DFT results

## ordered Ba0.5Ca0.5AgP in P-3m1, #164
HSE06 + SOC results
undoped Seebeck coefficient at 300 K: 482 μV K⁻¹
undoped Seebeck coefficient at 600 K: 246 μV K⁻¹
undoped Seebeck coefficient at 900 K: 166 μV K⁻¹

## LiBaB3S6 in Cc, #9
r2SCAN results
average longitudinal optical (LO) phonon energy: 29 meV

## SrAgAs in P-62m, #189
r2SCAN results
average phonon frequency ⟨ω⟩: 108 cm-1
Debye temp. (from avg. phonon frequency): 207 K
largest phonon band gap: 0 cm-1
ZPE: 20.1 meV atom⁻¹
specific isochoric heat capacity c_v at T = 298 K: 0.270 J/g·K
experiment: SrAgAs (P63/mmc): Debye temperature 220 K (single crystal, calorimetric, low-temperature Cp/T fit with T^3 and T^5 terms)

## AgMgP2O7 in C2, #5
r2SCAN results
magnetic moment per atom: 0.0 μ_B/atom

## ordered GaSb0.75As0.25 in I-42m, #121
r²SCAN+rVV10 results
specific isochoric heat capacity c_v at T = 298 K: 0.262 J/g·K

## AgNb3O8 in Ibam, electrons
r²SCAN + SOC results
thermoelectric power (TEP) at 900 K with doping of 1e+18 per cubic centimetre: -727 μV K⁻¹
thermoelectric power (TEP) at 900 K with doping of 1e+19 per cubic centimetre: -529 μV K⁻¹
thermoelectric power (TEP) at 900 K with doping of 1e+20 per cubic centimetre: -331 μV K⁻¹
thermoelectric power (TEP) at 900 K with doping of 1e+21 per cubic centimetre: -140 μV K⁻¹

## 1:2 ordered perovskite Ba3CaTa2O9
r2SCAN results
remark: without LO-TO splitting
highest Γ-point phonon frequency: 827 cm-1

## CaGaAlSe4 in P4/nbm
r²SCAN and r²SCAN+rVV10 results
static relative permittivity: 11

## Sr2EuCu2GaO7 in Ima2, #46
r2SCAN results
remark: may be too low, without LO-TO splitting
maximum phonon frequency: 686 cm-1

## Mg2ScNbO6 in R3, #146, free holes
r²SCAN + SOC results
thermoelectric power (TEP) at 900 K with doping of 1e+18 per cubic centimetre: 865 μV K⁻¹
thermoelectric power (TEP) at 900 K with doping of 1e+19 per cubic centimetre: 667 μV K⁻¹
thermoelectric power (TEP) at 900 K with doping of 1e+20 per cubic centimetre: 468 μV K⁻¹
thermoelectric power (TEP) at 900 K with doping of 1e+21 per cubic centimetre: 273 μV K⁻¹

## SrZrTeO6 in P312, #149
r2SCAN results
vib. free energy (50 K): 67 meV atom⁻¹
vib. free energy (100 K): 66 meV atom⁻¹
vib. free energy (200 K): 56 meV atom⁻¹
vib. free energy (298 K): 39 meV atom⁻¹
vib. free energy (600 K): -50 meV atom⁻¹
vib. free energy (1000 K): -221 meV atom⁻¹

## Ba2AlGeP in P21/m, #11
r²SCAN+rVV10 results
Ba a-axis RMS displacement at 298 K: 0.134 Å
RMS atomic displacement (Ba, b axis, 298 K): 0.110 Å
u_rms of Ba along c at 298 K: 0.113 Å
Al a-axis RMS displacement at 298 K: 0.108 Å
RMS atomic displacement (Al, b axis, 298 K): 0.111 Å
u_rms of Al along c at 298 K: 0.118 Å

## Sr6YRh(BO3)6 in R-3, #148
r2SCAN results
vib. free energy (50 K): 88 meV atom⁻¹
vib. free energy (100 K): 87 meV atom⁻¹
vib. free energy (200 K): 78 meV atom⁻¹
vib. free energy (298 K): 62 meV atom⁻¹
vib. free energy (600 K): -19 meV atom⁻¹
vib. free energy (1000 K): -177 meV atom⁻¹

## polar orthorhombic ZrO2, free holes
HSE06 + SOC results
thermoelectric power (TEP) at 600 K with doping of 1e+18 per cubic centimetre: 747 μV K⁻¹
thermoelectric power (TEP) at 600 K with doping of 1e+19 per cubic centimetre: 549 μV K⁻¹
thermoelectric power (TEP) at 600 K with doping of 1e+20 per cubic centimetre: 355 μV K⁻¹
thermoelectric power (TEP) at 600 K with doping of 1e+21 per cubic centimetre: 186 μV K⁻¹

## CuBr2 in C2/m, #12
r²SCAN+rVV10 and HSE06 results
frequency of the most intense IR-active phonon: 225 cm-1
integrated intensity of the strongest infrared absorption band: 107 km/mol
total integrated IR intensity: 165 km/mol
highest polar longitudinal optical phonon frequency: 249 cm-1

## Ba7MnFe6F34 in C2/m, #12
r²SCAN+U and HSE06 results
frequency of the most intense IR-active phonon: 444 cm-1
integrated intensity of the strongest infrared absorption band: 1757 km/mol
total integrated IR intensity: 13904 km/mol
highest polar longitudinal optical phonon frequency: 584 cm-1